Task: estimate the MGGAC result for Cd3Mg2Te5 (Imm2).
Answer: computed smallest direct gap 2.637 eV
Experiment gives Cd0.6Mg0.4Te (alloy, F-43m) a band gap of 2.35 eV (film, 5 K).

Q: What does r2SCAN give for NiAs-type AuSn (-0.5% uniaxial deformation along [0001])?
A: The density of states within about 0.2 eV of the Fermi level is 0.314 states/eV per atom and the mean Fermi velocity is 12.06 10⁵ m/s.

Task: estimate the r2SCAN-L result for Ba3Ca3SeS5 (Cm).
Answer: computed band gap 2.28 eV

Q: What does r2SCAN give for AlB3Sb4 (R3m)?
A: The density of states within about 0.2 eV of the Fermi level is 0.085 states/eV per atom.

Task: estimate the PBEsol result for YSc5C4 (C2/m).
Answer: density of states within about 0.4 eV of the Fermi level 0.498 states/eV per atom, shear modulus (Hill average) 37.72 GPa, Young's modulus (Hill average) 95.44 GPa, highest zone-centre vibration of the computed cell 608.8 cm⁻¹, energy of mixing from Y3C2 and Sc3C2 in the P-3m1 structure 33.13 meV/atom and Poisson's ratio (Hill average) 0.265

Task: estimate the r2SCAN result for Hf2ZrGa3 (Cmmm) ((001) in-plane biaxial strain of +0.75%).
Answer: volume 18.4 Å³ per atom

Q: What does PBEsol give for Zn4Mg2Se4TeS (Cm)?
A: The mean electron effective mass is 0.12 electron masses.

Q: What does optB88-vdW give for ScNbP2 (R3m)?
A: The density of states within about 0.2 eV of the Fermi level is 0.087 states/eV per atom.

Task: estimate the PET-OMAD-S (machine-learned potential) result for AlInN2 (P-4m2).
Answer: shear modulus (Hill average) 69.18 GPa, Young's modulus (Hill average) 181.8 GPa, highest zone-centre vibration of the computed cell 642.5 cm⁻¹, Poisson's ratio (Hill average) 0.314, longitudinal speed of sound in a polycrystal 6.803 km/s and transverse speed of sound in a polycrystal 3.544 km/s

Q: What does MS-B86bl give for In3AlN3P (Cm)?
A: The formation energy is -0.08 eV per atom.

Task: estimate the PBEsol result for InGa2P3 (Cmc2_1) ((100) in-plane biaxial strain of -1.2%) (remark: doubtful).
Answer: static dielectric constant 12.7

Q: What does SG4 give for MgSnN2 (I4_1/amd)?
A: The mean electron effective mass is 0.18 electron masses.

Task: estimate the OFR2 result for IrCuMg4 (P4/mmm).
Answer: density of states within about 0.2 eV of the Fermi level 0.342 states/eV per atom

Q: What does PBE0-1/3 give for pseudocubic Si3P4 (P-43m) ((110) in-plane biaxial strain of +0.75%)?
A: The computed band gap is 2.15 eV.

Q: What does CHGNet 0.3.0 (machine-learned potential) give for ScAlN2 (R3m) (-3% biaxial strain in (11-20), no Poisson relaxation)?
A: The energy relative to the unstrained cell is 24.26 meV/atom and the mean in-plane stress, positive in tension is -11.44 GPa.

Task: estimate the MACE-MPA-0 (machine-learned potential) result for Ti4PAsBiSb (P2/m) (-3% biaxial strain in the (001) plane).
Answer: energy relative to the unstrained cell 14.42 meV/atom and mean in-plane stress, positive in tension -4.160 GPa